ordered Sn₀.₂₅Ge₀.₅Si₀.₂₅ (Cm, No. 8), uniaxial [100] strain of +1.5% by GGA-PBE → lattice constant a 14.05 Å, lattice constant b 4.177 Å, lattice constant c 7.223 Å, density 4.652 g/cm³, mean distance to the nearest neighbour 2.517 Å, shortest distance from Si to its first shell of neighbours 2.463 Å
Al₃Ni₅ (Cmmm, No. 65), -3% (001) biaxial strain by LDA → volume 11 Å³ per atom
SnSiO4 (P2) by SevenNet-l3i5 (machine-learned potential) (remark: without LO-TO splitting) → top optical phonon 1024 cm⁻¹
ScAlO₃ (scandium aluminate) (R32, No. 155), -2% (0001) biaxial strain by GGA-PBE → energy relative to the unstrained cell 11.71 meV/atom, mean in-plane stress, positive in tension -8.890 GPa
TaSi2C3 (P3m1), +1% biaxial strain in the (11-20) plane by MACE-MPA-0 (machine-learned potential) → volume 12 Å³ per atom
H₂O₄Se (P2₁2₁2₁, No. 19), uniaxial [010] strain of +1% by rev-vdW-DF2 → volume 11 Å³ per atom [observed: unstrained H2O4Se (P212121): volume = 11.54 Å³/atom (diffraction)]
O₂PbSeZr (P4/mmm, No. 123), pressurized to 15 GPa by GGA-PBE (remark: doubtful: the cell may not be fully relaxed) → mean electron mass 0.12 electron masses
AgGaO₂ (silver gallium oxide) (R3̄m, No. 166), using the AgInO₂ cell parameters by r²SCAN → bulk modulus 55 GPa [observed: AgGaO2 (delafossite, R-3m): bulk modulus = 172 GPa (powder, high-pressure X-ray diffraction)]
CdPtH6 (R-3), at 3 GPa by GGA-PBEsol → volume 8 Å³ per atom
PtNiAl2 (Pmn21) by GGA-PBE → longest distance from Al to its first shell of neighbours 2.962 Å
CaRuO₃ (calcium ruthenium trioxide) (Cmcm, No. 63) by GGA-PBEsol → density 5.764 g/cm³, mean distance to the nearest neighbour 2.044 Å, lattice constant a 3.141 Å, lattice constant b 9.596 Å, lattice constant c 7.232 Å, mean distance from the Ru site to its 6 nearest neighbours 1.987 Å [observed: a = 3.114, b = 9.826, c = 7.297 Å (300 K, powder X-ray diffraction, on the paper's own axes)]
InGa3N4 (P3m1) by LDA → calculated band gap 0.6 eV [observed: In0.25Ga0.75N (alloy, wurtzite, P63mc): band gap = 2.71 eV (film, spectroscopic ellipsometry)]
CuMg₂ (Fddd, No. 70), uniaxially strained by +2% along [010], zero transverse strain by PET-OMat-S (machine-learned potential) → energy relative to the unstrained cell 2.033 meV/atom, uniaxial stress, positive in tension 1.765 GPa
Ba2CaZr3O9 (Cmmm) by MACE-MPA-0 (machine-learned potential) → volume 15 Å³ per atom
NbO₆Sn₂Zr (R3m, No. 160) by GGA-PBEsol → density of states within about 0.2 eV of the Fermi level 0.430 states/eV per atom, shear modulus (Hill average) 39.22 GPa, Young's modulus (Hill average) 107.3 GPa, elastic constant C11 208.8 GPa, elastic constant C12 119.6 GPa, elastic constant C13 107.3 GPa
half-Heusler yttrium platinum bismuthide, uniaxial [001] strain of +1.6% by GGA-PBEsol (remark: without LO-TO splitting) → top optical phonon 164 cm⁻¹